Calculations on the In2Rb2As2O(010) surface (space group C2/m) (thickness t = 4.3 Å) with HSE06 yield an ionization energy of 2.95 eV.

With r2SCAN, we obtain for the Ga5N2As2Sb(11-20) surface (space group R3m) (thickness t = 3.7 Å) an ionization energy of 5.52 eV.

With r2SCAN, we obtain for a (100) surface slab of barium magnesium fluoride (Ba2MgF6) (ca. 8 Å thick, in the ordered crystal's own setting) an ionization energy of 7.64 eV.

Calculations on the (100) surface of magnesium actinium oxide (MgAc2O4) (space group I4/mmm) (thickness t = 5.9 Å) with HISS yield an ionization energy of 4.55 eV.

Calculations on the NbRbAsO5Cl(100) surface (space group P4/nmm) (thickness t = 10.0 Å) with HSE06 yield an ionization energy of 8.15 eV.

With r2SCAN, we obtain for the (110) surface of nickel aluminum sulfide (NiAlS2) (space group I-42d) (thickness t = 7.3 Å) an ionization energy of 5.66 eV.

With HISS, we obtain for a two-dimensional crystal of Sb2SSeTe (space group C2/m) (number of layers: 1) an ionization energy of 5.56 eV.

Calculations on the (311) surface of Mg2Si (space group Fm-3m) (17.2 Å film) with HSE12s yield an ionization energy of 3.92 eV.

Calculations on the (110) surface of rutile TiO2 (space group P42/mnm) (9.8 Å film) with HSE06 yield an ionization energy of 8.34 eV. Experimentally, it has an ionisation energy of 8.2 eV ((110) face).

Calculations on the (10-10) surface of CaCuBi intermetallic (space group P63mc) (thickness t = 8.0 Å) with HSE06 yield an ionization energy of 4.25 eV.

Calculations on the (100) surface of cerium disulfide (CeS2) (space group P4/nmm) (thickness t = 16.0 Å) with HSE06 (remark: doubtful: this k-mesh is coarse for a metal) yield an ionization energy of 6.83 eV.

With PBEsol+U, we obtain for the (110) surface of Ca2V2O7 (space group C2/m) (11.2 Å film) an ionization energy of 6.42 eV.

Calculations on the MnBa2B2O6(010) surface (space group C2/m) (thickness t = 8.0 Å) with PBEsol (remark: not the ground state) yield an ionization energy of 3.81 eV.

With PBEsol, we obtain for the (100) surface of AlB2As3 (space group I-4m2) (3.5 Å film) an ionization energy of 4.54 eV.

Calculations on the (100) surface of tantalum ruthenium oxide (TaRuO4) (space group I41md) (thickness t = 10.2 Å) with HSE06 yield an ionization energy of 6.03 eV.

Calculations on the ReNbS2Te2(110) surface (space group Imm2) (thickness t = 5.1 Å) with HSE06 yield an ionization energy of 5.24 eV.

With PBEsol, we obtain for the (001) surface of Ba2Ag2S2Se (space group C2/m) (5.9 Å film) an ionization energy of 4.18 eV.

Calculations on the (110) surface of Ti2Pd2GaBi intermetallic (space group I-42d) (thickness t = 4.3 Å) with r2SCAN yield an ionization energy of 4.24 eV.

With HSE06, we obtain for the (010) surface of Gd2OS2 (space group P21/c) (10.4 Å film) an ionization energy of 6.22 eV.

With HSE03+SOC, we obtain for the (100) surface of copper indium disulfide (CuInS2) (space group Pnma) (thickness t = 19.2 Å) an ionization energy of 6.34 eV. When CuInS2 (I-42d) is measured, the ionisation energy is 5.05 eV.

Calculations on the (100) surface of calcium titanium nitride (CaTiN2) (space group Pmmn) (thickness t = 5.4 Å) with r2SCAN+rVV10 yield an ionization energy of 3.75 eV.

With N12-SX, we obtain for the (010) surface of rubidium gallium phosphide (RbGaP) (space group C2/m) (thickness t = 9.9 Å) an ionization energy of 2.31 eV.

With HSE06+D3, we obtain for a two-dimensional crystal of hafnium zirconium tin sulfide (HfZrSnS6) (space group R3) (2 monolayers) an ionization energy of 7.28 eV.

With HSE06, we obtain for the (100) surface of cesium potassium osmium oxide (CsK2OsO4) (space group I-4m2) (thickness t = 6.4 Å) an ionization energy of 3.52 eV.